orthorhombic Fr₂S₃ in #36 was studied in rMS-RPBEl (remark: doubtful: it relaxed to a cell whose proportions differ from the given one's by over 8%), where its V/N equals 43 Å³ per atom.
half-Heusler TiCoAs (4 GPa) was studied in r2SCAN, where its V/N equals 14 Å³ per atom.
tetragonal BaAu₂GaGe in #119 (-1.5% equibiaxial strain in (110)) was studied in mBEEF, where its V/N equals 23 Å³ per atom.
cubic ZrFe₄Au in #216 was studied in BEEF-vdW, where its V/N equals 14 Å³ per atom.
Within N12, cubic Fr₂RbBiH₆ in #225 is found to have a V/N of 24 Å³ per atom.
Within HSE06, orthorhombic Zn₂PtO₄ in #65 is found to have a V/N of 11 Å³ per atom.
rhombohedral Mn₃HgTe₄ in #160 was studied in r2SCAN (remark: not the ground state), where its V/N equals 33 Å³ per atom.
hexagonal RbBrF₂ in #194 was studied in BLYP (remark: doubtful: it relaxed to a cell whose proportions differ from the given one's by over 8%), where its V/N equals 29 Å³ per atom.
Er3InO in Pm-3m was studied in mBEEF, where its V/N equals 22 Å³ per atom.
Within MACE-MPA-0 (machine-learned potential), orthorhombic K₃AgO₂ in #72 is found to have a V/N of 22 Å³ per atom. Measurements on K3AgO2 (P212121) find a volume of 21.24 Å³/atom (diffraction).
trigonal RhPtNiAl₃ in #156 (-4.5% equibiaxial strain in (0001)) was studied in PBEsol, where its V/N equals 13 Å³ per atom.
Within PET-OMAD-S (machine-learned potential), AlB2-type scandium diboride is found to have a V/N of 10 Å³ per atom. Measurements on ScB2 (P6/mmm) find a volume of 10.08 Å³/atom (diffraction).
tetragonal LuMnNiGe₂ in #119 was studied in PBEsol, where its V/N equals 15 Å³ per atom.
Within PET-MAD-S 1.6 (machine-learned potential), SnGe2Si2 in Cm is found to have a V/N of 24 Å³ per atom.
monoclinic Ta₉Sn₂Pb in #12 (-3.6% equibiaxial strain in (100)) was studied in PBEsol, where its V/N equals 18 Å³ per atom.
Within r²SCAN+D3(BJ), Bi4Se2S in R-3m is found to have a V/N of 30 Å³ per atom.